Simulation summary

We ran HSE12s on a (010)-oriented surface of monoclinic Rb5H3Cl2 (space group C2/m, #12) (6.5 Å thick film) (remark: doubtful: the cells may differ in a second way, such as a distortion that only some of them made, so their differences needn't come from the stated change) and found that its ionisation energy is 4.04 eV.
We ran HISS+SOC on the (010) surface of CsNa2H2F (space group Immm) (9.2 Å film) and found that its ionisation energy is 4.87 eV.
When a (010)-oriented surface of monoclinic Na2Cu2ZrS4 (space group C2/m, #12) (7.4 Å thick film) is calculated with SCAN+rVV10, the ionisation energy is 5.04 eV.
When a (110)-oriented surface of triclinic Cs2Hg3Ge2S8 (space group P-1, #2) (8.0 Å thick film) is calculated with r2SCAN, the ionisation energy is 5.82 eV.
We ran LDA on a (100)-oriented surface of tetragonal SrTiN2 (space group P4/nmm, #129) (17.3 Å thick film) and found that its ionisation energy is 3.78 eV.
When the (100) surface of K2CdSnS4 (space group I-4) (14.5 Å film) is calculated with vdW-DF2, the ionisation energy is 6.00 eV.
When a (101)-oriented surface of tetragonal Cs2Ga3 (space group I4/mmm, #139) (5.8 Å thick film) is calculated with PBEsol, the ionisation energy is 1.65 eV.
When a (11-20)-oriented surface of rhombohedral ordered Mg0.5Cd0.5Te (space group R3m, #160) (4.6 Å thick film) is calculated with PBEsol, the ionisation energy is 5.64 eV.
When a neutral Se vacancy (site 4 of 5) in a sheet of TiSn4S5Se5 (30-atom cell) is calculated with r2SCAN, the ionisation energy is 6.07 eV.
When a (010)-oriented surface of monoclinic ordered Cd0.8Zn0.2Se0.2Te0.8 (space group Cm, #8) (4.5 Å thick film) is calculated with r²SCAN+D4, the ionisation energy is 5.70 eV.
Measurements on Cu2SnS3 (Cc) find an ionisation energy of 5.18 eV (powder, photoemission yield spectroscopy). When a (010)-oriented surface of orthorhombic dicopper tin trisulfide (Cu2SnS3) (space group Fdd2, #43) (17.1 Å thick film) is calculated with mBEEF, the ionisation energy is 5.24 eV.
When a (10-10)-oriented surface of trigonal Sr2MgS3 (space group P-3m1, #164) (10.5 Å thick film) is calculated with r²SCAN+D3(BJ), the ionisation energy is 4.48 eV.
We ran SOGGA on a (11-20)-oriented surface of trigonal CoPbO6At (space group P312, #149) (5.2 Å thick film) and found that its ionisation energy is 5.45 eV.
When the (11-20) surface of HgZn2S3 (space group P3m1) (9.7 Å film) is calculated with HSE06, the ionisation energy is 6.42 eV.
We ran LDA on a (11-20)-oriented surface of rhombohedral CsRbO (space group R3m, #160) (10.3 Å thick film) and found that its ionisation energy is 2.56 eV.
When a 2D form of LiAlP2S6 is calculated with MS0, the ionisation energy is 6.86 eV.
When a 2D form of monoclinic ordered WS1.5Te0.5 (space group C2/m, #12) (3 monolayers) is calculated with r²SCAN+SOC (remark: doubtful), the ionisation energy is 5.36 eV.
When the (001) surface of BaIrGe (space group P213) (6.7 Å film) is calculated with HSE06, the ionisation energy is 2.83 eV.
When the (001) surface of SrCuS2 (space group Cmcm) (4.5 Å film) is calculated with PBEsol, the ionisation energy is 4.96 eV.
We ran HSE03 on the (010) surface of Ga2AlAsTe3 (space group Cm) (6.1 Å film) and found that its ionisation energy is 4.93 eV.
When the (001) surface of Rb2SrSnTe4 (space group I-42m) (19.9 Å film) is calculated with BLYP, the ionisation energy is 4.92 eV.
When a (001)-oriented surface of tetragonal GaMoO4F (space group P4/nmm, #129) (8.0 Å thick film) is calculated with PBEsol, the ionisation energy is 8.01 eV.
We ran LDA on the (010) surface of K2SrCd2O4 (space group C2/m) (3.7 Å film) and found that its ionisation energy is 3.61 eV.
We ran HSE06 on a (100) film of BeCN2 (about 9 Å thick (on the ordered crystal's own axes)) and found that its ionisation energy is 6.83 eV.